Calculated properties

r2SCAN+rVV10 run on molybdenum ditelluride (P-6m2) finished: theoretical smallest direct gap = 1.099 eV [observed: MoTe2 (P63/mmc): smallest direct gap 1.03 eV (room-temperature photoluminescence)]
PBEsol run on WNi8 (I4/mmm) finished: ΔEf = -0.1 eV/atom
PBEsol run on ordered Sn2.5Si0.5C2 (Cm) finished: V/N = 17 Å³/atom
BEEF-vdW run on Ba4Hf3RuO12 (P4/mmm) finished: magnetic moment = 0.1 Bohr magnetons per atom
PBEsol run on RbCuWO4 (I-4), +3% (001) biaxial strain, out-of-plane dimension fixed finished: E_strained − E_unstrained = 4.058 meV atom⁻¹, ⟨σ∥⟩ (tension positive) = 1.401 GPa
HSEsol run on Al3N2As (I-4m2), ε_biax = +1.5% in the (001) plane finished: theoretical smallest direct gap = 1.050 eV
HSE06 run on CaLaRu4Ge4 (P4/mmm) finished: V/N = 18 Å³/atom
sX-LDA run on Ni2ZrSnO6 (R3), in the ferromagnetic phase finished: electron effective mass m* = 0.40 m_e
r²SCAN run on Ti2WP2 (P4/mbm), same cell size and shape as Ti2WB2 finished: B0 = 430 GPa
HSE03 run on HfTiZr4Si4 (P4/m), ε_biax = -2% in the (001) plane finished: electronic density of states near the Fermi level (within about 0.2 eV) = 0.737 states/eV per atom, E_strained − E_unstrained = 13.68 meV atom⁻¹, ⟨σ∥⟩ (tension positive) = -6.046 GPa
rSCAN run on ordered In0.75Ga0.25P (I-42m) finished: theoretical smallest direct gap = 1.230 eV [observed: In0.75Ga0.25P (P63mc): band gap 1.6 eV (nanostructure, 10 K, photoluminescence assigned to band-to-band emission)]
PBEsol+DMFT run on Ti3Co2Ga3 (P-62m) finished: max. long-lived d moment (PM state) = 0.139 Bohr magnetons, largest instantaneous d-shell magnetic moment = 1.614 Bohr magnetons, QP mass enhancement = 1.250
r2SCAN+D3(BJ) run on Ga3Se2S (P3m1), ε_biax = -1.5% in the (0001) plane finished: electron effective mass m* = 0.54 m_e
OFR2 run on B2 TaRu (Pm-3m) finished: reflectance at 589 nm = 47.24 %, n(589 nm) = 4.178, imaginary refractive index (589 nm) = 2.206, n(193 nm) = 1.383, imaginary refractive index (193 nm) = 3.231
r²SCAN run on K2Na2PoSe (P4/nmm) finished: direction-averaged hole mass mh (harmonic mean) = 0.698 m_e
MACE-MPA-0 (machine-learned potential) run on HfAuZn4 (P6/mmm), under uniaxial strain of -0.8% in the [0001] direction finished: E_strained − E_unstrained = 0.374 meV atom⁻¹, uniaxial stress (tension positive) = -0.929 GPa
SOGGA run on alpha-cobalt (P63/mmc), +−+− spin arrangement finished: magnetic moment = 0.0 Bohr magnetons per atom [observed: Co (hexagonal, P63/mmc): saturation moment per atom 1.715 μB (near 0 K)]
AM05 run on Li2Si3O7 (Pbcm), +1.6% uniaxial strain along [100] finished: theoretical smallest direct gap = 5.572 eV
PET-OMat-S (machine-learned potential) run on RuCo4NiGa2 (R-3m) finished: C44 = 41.13 GPa, Voigt-Reuss-Hill Poisson ratio ν_VRH = 0.398, longitudinal acoustic velocity (polycrystalline average) = 5.099 km/s, shear sound speed (polycrystalline) = 2.103 km/s, θD from the mean sound velocity = 309.4 K
r²SCAN run on MgBr2 (Fm-3m) finished: V/N = 26 Å³/atom
rVV10 run on C6Br4O6Ru2 (C2/m) (remark: doubtful) finished: electron effective mass m* = 3.25 m_e
WC run on NbAu2 (P6/mmm), +3% biaxial strain in the (0001) plane (remark: doubtful) finished: electronic density of states near the Fermi level (within about 0.2 eV) = 0.332 states/eV per atom, average vF = 5.114 10⁵ m/s
HSE06 run on Sb2TeO6 (Aea2) finished: theoretical smallest direct gap = 1.594 eV, median energy of optical transitions = 7.535 eV
HSE03 run on Au5Cu3 (I4mm) finished: electronic density of states near the Fermi level (within about 0.2 eV) = 0.249 states/eV per atom
HISS run on Co2Ga2Se5 (P-3m1), 3 GPa finished: theoretical Eg = 0.0 eV
LDA run on Hf2ZnAl (Pmmm) finished: ΔEf = -0.3 eV/atom
rev-vdW-DF2 run on Nb3Si5C6Ge2 (P3m1) finished: electronic density of states near the Fermi level (within about 0.4 eV) = 0.338 states/eV per atom
r²SCAN run on Ca3Mg6BiSb2As3 (P31m) finished: electron effective mass m* = 0.36 m_e
HSE06 run on ZnCdTe2 (P-4m2) finished: theoretical Eg = 1.8 eV
PBEsol run on double perovskite Cs2CuSbCl6 finished: Voigt–Reuss–Hill shear modulus = 12.13 GPa, Hill-averaged Young's modulus = 32.77 GPa, Voigt-Reuss-Hill Poisson ratio ν_VRH = 0.351, longitudinal acoustic velocity (polycrystalline average) = 3.597 km/s, shear sound speed (polycrystalline) = 1.725 km/s
mBEEF run on Rh6SnPb (C2/m), Cmmm order finished: theoretical Eg = 0.0 eV
PBEsol run on Ni6PtGe4 (P3m1), [11-20]–[0001] shear strain: +1.5% finished: theoretical Eg = 0.0 eV